Task: estimate the SCAN result for orthorhombic O8Ta2TiZr (Pmm2).
Answer: largest spin moment on one atom 0.819 μB

Task: estimate the DFT-PBE result for cubic FeMnO6Sr2 (Fm-3m) (at 5 GPa).
Answer: largest spin moment on one atom 2.814 μB

Task: estimate the DFT-r2SCAN result for monoclinic BiO8Tl2V3 (C2/m).
Answer: largest spin moment on one atom 1.790 μB

Q: What does DFT-r2SCAN give for K2NiF4-type F4K2Mn?
A: The largest spin moment on one atom is 4.470 μB.
In experiments on it, the ordered moment is 4.54 μB (K2NiF4 type, single crystal, for Mn, 4.2 K, neutron scattering).

Task: estimate the rev-vdW-DF2 result for rhombohedral Cl6MnSi (R3).
Answer: largest spin moment on one atom 4.384 μB

Task: estimate the DFT (LDA) result for cubic F3NiRb (Pm-3m).
Answer: largest spin moment on one atom 1.378 μB

Q: What does DFT-r2SCAN give for TiV3O8 (Pmm2)?
A: The largest spin moment on one atom is 0.888 μB.

Q: What does DFT-r2SCAN give for Sr4Fe6SeO16 (Fmm2)?
A: The largest spin moment on one atom is 3.970 μB.

Task: estimate the DFT-PBE result for tetragonal C4FeLu (I4/mmm).
Answer: largest spin moment on one atom 0.000 μB

Q: What does DFT-PBEsol give for tetragonal CaSn2Ti2 (P4/nmm)?
A: The largest spin moment on one atom is 0.879 μB.

Task: estimate the PBE+U result for a sheet of S2V (biaxial in-plane strain ε = +3%).
Answer: largest spin moment on one atom 1.131 μB

Task: estimate the DFT-PBE result for orthorhombic Ge5Mn2Tl5 (Cmcm).
Answer: largest spin moment on one atom 2.190 μB

Q: What does DFT-PBEsol give for lacunar spinel AlMo4S8 (F-43m)?
A: The largest spin moment on one atom is 0.099 μB.

Q: What does DFT-PBE give for monoclinic CoF4Li (P21/c) (remark: not the ground state)?
A: The largest spin moment on one atom is 3.115 μB.
Measurements on CoF4Li (P21/c) find an ordered moment of 3.62 μB (for Co, at 2 K, by neutron diffraction, on a powder).

Q: What does vdW-DF-cx give for tetragonal BiClMn2 (P4mm)?
A: The largest spin moment on one atom is 3.601 μB.

Task: estimate the DFT-HSE06 result for BaFeO3 (Pm-3m) (spins alternating (110) planes).
Answer: largest spin moment on one atom 3.535 μB